DFT results

## ordered In0.5Ga0.5AlO3 (space group Cm)
MACE-MPA-0 (machine-learned potential) results
volume per atom: 11.1 Å³/atom

## MgZn2O3 (space group Cm)
DFT (PBEsol) results
volume per atom: 11.9 Å³/atom

## SnSiC2 (space group P3m1)
DFT (PBE) results
volume per atom: 13.4 Å³/atom

## LaScO3 (space group C2/m)
DFT (PBEsol) results
volume per atom: 16.0 Å³/atom
experiment: LaScO3 (Pnma): volume 13.31 Å³/atom (diffraction)

## CsCl-type LiHg (space group Pm-3m)
MACE-MPA-0 (machine-learned potential) results
volume per atom: 18.5 Å³/atom
experiment: volume 17.76 Å³/atom (diffraction)

## InAl2As3 (space group I-4m2)
DFT (PBEsol) results
volume per atom: 24.6 Å³/atom

## WSeTe (space group P-3m1)
DFT-LDA results
volume per atom: 21.9 Å³/atom

## orthorhombic Cu2GeSe3 (space group Imm2)
PET-OMat-S (machine-learned potential) results
volume per atom: 22.3 Å³/atom
experiment: Cu2GeSe3 (Cc): volume 21.48 Å³/atom (293 K, diffraction)